Simulation summary

We ran DFT (PBE) on the Ta2NbC3 (10-10) surface (space group P-3m1) (slab thickness = 11.0 Å) and found that its work function Φ is 4.20 eV.
When In substituting for Hg in CdHgSe2 (space group P3m1) (25% In) is calculated with DFT (PBEsol), the computed E_LUMO − E_HOMO is 0.000 eV.
We ran LDA (VWN) on MoFe2B4 (space group Immm) and found that its computed bandgap is 0.00 eV.
We ran bond-order (force field) on zinc blende cadmium selenide and found that its volume is 27.6 Å³/atom. In experiments on CdSe (P63mc), the volume is 28.05 Å³/atom (diffraction).